[r2SCAN+rVV10] defect chalcopyrite cadmium indium selenide: volume = 28.6 Å³/atom
[r2SCAN meta-GGA] K2Pd2Sn (Immm): formation energy = -0.24 eV/atom
[r2SCAN+rVV10] ordered KI0.5Br0.5 (Fm-3m): volume = 34.4 Å³/atom
[r2SCAN+rVV10] K2NaTlBi2 (Ibam): formation energy = -0.42 eV/atom
[r2SCAN meta-GGA] ordered Hf0.5Zr0.5O2 (P-4m2): density = 8.25 g/cm³, energy above competing phases = 37 meV/atom, cohesive energy = 7.64 eV/atom
[HSE06 hybrid DFT] Na3ScO2(N3)2 (C2/m): theoretical band gap = 4.86 eV
[the RPA on formation and cohesion (on PBEsol's orbitals)] LiYZrO4 (P2/c) (remark: from hcp Zr): formation energy by the RPA = -3.38 eV per atom
[r2SCAN+U] Ac4NiPdO8 (Cmmm): volume = 15.1 Å³/atom
[r2SCAN meta-GGA] Ba2C2O (C2/m): density = 4.72 g/cm³, cohesive energy = 5.53 eV/atom
[r2SCAN meta-GGA] PbHgF3 (Cmce): electronic permittivity by r2SCAN = 3.97
[r2SCAN meta-GGA] Li6MgHfO6 (R3): formation energy = -2.52 eV/atom
[GGA-PBE] Rb2AgTaSe4 (Fddd): volume = 47.8 Å³/atom
[r2SCAN meta-GGA] Pt2CoSi (Fmmm): formation energy = -0.44 eV/atom
[PBE with spin-orbit coupling, by independent particles and with the shift to HSE06's gap, at 1550 nm] BiCuSCl2 (Cmcm), gap: HSE06, wavelength: 1550, thickness: 500: refractive index at 1550 nm, if that lies below the direct gap with spin-orbit coupling = 3.07, birefringence at 1550 nm, if that lies below the direct gap with spin-orbit coupling = 0.336
[HSE06 hybrid DFT] Mn5Nb2O12 (R-3): band gap by HSE06 = 2.29 eV
[r2SCAN+rVV10] artroeite (PbAl(OH)2F3): formation energy = -2.47 eV/atom
[HSE06 hybrid DFT] ilmenite lithium niobate: theoretical band gap = 5.48 eV [lab value: LiNbO3 (R3c): band gap = 4.0 eV (approximate)]
[a test of r2SCAN's magnetic order (no splitting calculated)] KMo2Cl4F3 (C2): mean altermagnetic splitting in HSE06 = 0.000 eV
[r2SCAN meta-GGA] Ru3Sn7 (Im-3m): formation energy = -0.17 eV/atom
[r2SCAN meta-GGA] HgMn(SCN)4 (I-4): spin polarisation of a current along its best direction = 0.0 %, largest altermagnetic splitting = 0.00 eV, mean altermagnetic splitting = 0.000 eV
[GGA-PBE] Gd2MgCu2 (P4/mbm): largest atomic moment = 7.02 μB, magnetisation = 0.00 T, size of the spin polarisation at Fermi level = 0.0 %, lead of parallel spins over the best other order = -17 meV per magnetic atom
[GGA-PBE] B2H6 (P21/c), no spin: theoretical band gap = 5.04 eV
[r2SCAN meta-GGA] CaCoO2 (P2_1/m): formation energy = -2.08 eV/atom
[r2SCAN meta-GGA] Ba2MgB6O12 (R-3m): density = 4.29 g/cm³, energy above competing phases = 13 meV/atom, cohesive energy = 6.52 eV/atom
[r2SCAN+rVV10] C-type AlP3O9 (Cc): static dielectric constant = 5.5
[GGA-PBE] CeIrSi (P2_13): volume = 21.1 Å³/atom [lab value: volume = 20.75 Å³/atom (diffraction)]
[r2SCAN meta-GGA] Cs2TlPI6 (Fm-3m): density = 4.70 g/cm³, energy above competing phases = 30 meV/atom, cohesive energy = 2.32 eV/atom
[r2SCAN+U] Li2FeGaO4 (P2/m): shear modulus = 82 GPa, Young's modulus = 205 GPa
[r2SCAN+rVV10] WSeBr4 (I4): formation energy = -0.50 eV/atom
[r2SCAN+rVV10] BiGeTaO6 (Cc): density = 7.76 g/cm³, energy above competing phases = 37 meV/atom, cohesive energy = 5.81 eV/atom
[GGA-PBE] sodium hydride (P6_3/mmc): formation energy = -0.17 eV/atom [lab value: NaH (Fm-3m): formation enthalpy = -56 kJ/mol (298 K, calorimetry)]
[r2SCAN meta-GGA] BaNi3As3 (Pm-3): volume = 19.3 Å³/atom